VCoP2 in P63/mmc, #194 was studied in r2SCAN, where its theoretical density equals 5.67 g/cm3, its cohesive energy per atom equals 4.69 eV per atom and its DOS(E_F) equals 0.56 per eV per atom.
TmAu2 in I4/mmm, #139 was studied in r2SCAN, where its theoretical density equals 15.56 g/cm3 and its DOS(E_F) equals 0.31 per eV per atom.
NaMoN2 in P63/mmc, #194 was studied in PBE, where its theoretical density equals 5.47 g/cm3, its E_hull (compound itself excluded from the hull) equals 45 meV atom⁻¹, its cohesive energy per atom equals 4.83 eV per atom and its DOS(E_F) equals 0.75 per eV per atom.
Within r²SCAN+rVV10, YCoC in P42/mmc, #131 is found to have a solar absorptivity of a planar surface of 53 %, a plasmonic FOM (−Re ε/Im ε) at 633 nm of 0.00, a reflectance R at λ = 633 nm of 50 %, a daylight transmittance at a film thickness of 10 nm of 29 %, a 633 nm reflectivity contrast between light polarizations of 12 points and an avg. imaginary dielectric constant from band-to-band transitions (800–2500 nm) of 18.2.
Within PBE, Li4Sr3Ge2Sb2 in Immm, #71 is found to have a formation energy per atom of -0.71 eV per atom.
Within r2SCAN, Mg2ZnGa2 in I4/mmm, #139 is found to have a theoretical density of 4.69 g/cm3, an E_hull (compound itself excluded from the hull) of 136 meV atom⁻¹, a cohesive energy per atom of 2.14 eV per atom and a DOS(E_F) of 0.32 per eV per atom.
Within r²SCAN with the coupling to phonons, Nb4CoZn in P4/mcc, #124 is found to have a r2SCAN Sommerfeld coefficient of 19.81 mJ/(mol K²).
Ba3GeN in Pnma, #62 was studied in a learned potential, on a structure that the potential relaxed and DFT didn't, where its MLIP-relaxed volume (no DFT relaxation) equals 30.94 Å3/atom, its ΔE_f with both energy and relaxation from an ML potential instead of DFT equals -0.541 eV per atom and its MLIP energy above competing phases (MLIP-relaxed structure, no DFT relaxation) equals 51 meV atom⁻¹.
Within r²SCAN+rVV10, BeC2N3 in C2/m, #12 is found to have a volume per atom of 12.1 Å3/atom.
Within r2SCAN, ThTaN3 in Pm-3m, #221 is found to have a volume per atom of 13.2 Å3/atom.
LaIrBeH2 in P63/mmc, #194 was studied in r2SCAN, where its theoretical density equals 8.58 g/cm3, its E_hull (compound itself excluded from the hull) equals 107 meV atom⁻¹, its cohesive energy per atom equals 4.49 eV per atom and its DOS(E_F) equals 0.40 per eV per atom.
sodium zinc antimonide in Pnma, #62 (temperature: 300) was studied in Boltzmann equation in r²SCAN, where its orientationally averaged κ_lat at room temperature from r2SCAN equals 1.56 W/m·K. Experimentally, NaZnSb (P4/nmm) has a thermal conductivity of 1.5 W/(m K) (polycrystal, 100% dense, 295 K, less the electrons' part, total less Wiedemann-Franz part).
Within PBEsol, from the optical spectrum, RaAu in Pm-3m, #221 (wavelength: 633, thickness: 10) is found to have a Drude plasma energy ħω_p of 5.57 eV.
Within r2SCAN, Li2MgF4 in Fd-3m is found to have an optical dielectric constant of 1.95, a lowest optical phonon frequency of 156 cm⁻¹, a max. Gamma-point phonon frequency (incl. LO/TO splitting) of 657 cm⁻¹ and an inverse effective dielectric constant (1/ε_∞ − 1/ε_0) of 0.376.
SrGa3 in Cmcm, #63 (wavelength: 633, thickness: 10) was studied in r²SCAN+rVV10, where its lowest of the three principal plasma energies equals 2.13 eV, its reflectance R at λ = 633 nm equals 58 %, its plasmonic FOM (−Re ε/Im ε) at 633 nm equals 0.00, its CIELAB lightness equals 80, its a* (CIE 1976 L*a*b*) equals -1 and its CIE 1976 colour parameter b* equals 3.
iridium trioxide in Cmcm, #63 was studied in r²SCAN, from the optical spectrum, where its Drude plasma energy ħω_p equals 3.63 eV.
GaAl4Sb5 in Imm2, #44 was studied in r²SCAN+rVV10, where its max. Brillouin FOM (n⁷p²/ρv) equals 428.1 10⁻⁹ m² s/kg, its pressure dependence of the mean index of refraction d⟨n⟩/dP equals -21.43 10⁻³ per GPa, its max. stress optical coefficient (SOC) equals 30.2 per TPa and its maximum acousto-optic figure of merit M_2 for longitudinal waves equals 53.28 10⁻¹⁵ s³/kg.
Within r2SCAN, TlVO2F2 in Pmc21 is found to have a volume per atom of 14.9 Å3/atom.
ScTa3C4 in Pm-3m was studied in r²SCAN, from the Fermi surface, where its mean intraband plasma frequency equals 6.36 eV.
Ba2PtBi4 in Amm2, #38 was studied in r2SCAN, where its volume per atom equals 34.1 Å3/atom.
Within HSE06, KPt3(CN)7 in C2, #5 is found to have a calculated E_g^dir of 4.37 eV and a calculated E_g (with SOC) of 4.04 eV.
Rb2HfSe3 in C2/c was studied in r²SCAN+rVV10, where its pressure dependence of the mean index of refraction d⟨n⟩/dP equals 39.17 10⁻³ per GPa, its maximum acousto-optic figure of merit M_2 for longitudinal waves equals 169.7 10⁻¹⁵ s³/kg and its max. Brillouin FOM (n⁷p²/ρv) equals 1319.4 10⁻⁹ m² s/kg.
ScAlBr6 in R3 was studied in HSE06, where its calculated bandgap energy equals 4.18 eV.
Li2LuPd2 in I4/mmm was studied in r2SCAN, where its net magnetization equals 0.00 μB per atom.
Be3AsP in I212121, #24 was studied in r²SCAN+rVV10, where its formation energy per atom equals -0.25 eV per atom.
Within r²SCAN+rVV10, antimony tribromide in R-3, #148 is found to have a theoretical density of 4.26 g/cm3, an E_hull (compound itself excluded from the hull) of 13 meV atom⁻¹ and a cohesive energy per atom of 2.46 eV per atom. Experiment gives SbBr3 (phase not stated) a density of 4.35 g/cm³ (298 K) and a cohesive energy of 2.25 eV per atom (heats of formation).
bismuth monoselenide in I4/mmm, #139 was studied in r²SCAN+rVV10, where its volume per atom equals 30.0 Å3/atom. Experimentally, BiSe (Fm-3m) has a volume of 26.87 Å³/atom (diffraction).
Within r2SCAN, Ca3Sc5Al4 in P4/mmm, #123 is found to have a calculated bandgap energy of 0.00 eV.
Co8S9Cl60 in P2, #3 was studied in r2SCAN, where its net magnetization equals 0.00 μB per atom.
Tl5BiO4 in C2/m, #12 was studied in optB86b-vdW, where its formation energy per atom equals -0.77 eV per atom.
Gd2SnS5 in Pbam, #55 was studied in r²SCAN+rVV10, where its theoretical density equals 5.88 g/cm3, its E_hull (compound itself excluded from the hull) equals -11 meV atom⁻¹ and its cohesive energy per atom equals 5.13 eV per atom. Experimentally, it has a density of 5.907 g/cm³ (orthorhombic, from X-ray cell).
Within r2SCAN, ZrRhSb in Pnma is found to have a theoretical density of 9.15 g/cm3, an E_hull (compound itself excluded from the hull) of 235 meV atom⁻¹, a cohesive energy per atom of 5.46 eV per atom and a DOS(E_F) of 0.08 per eV per atom.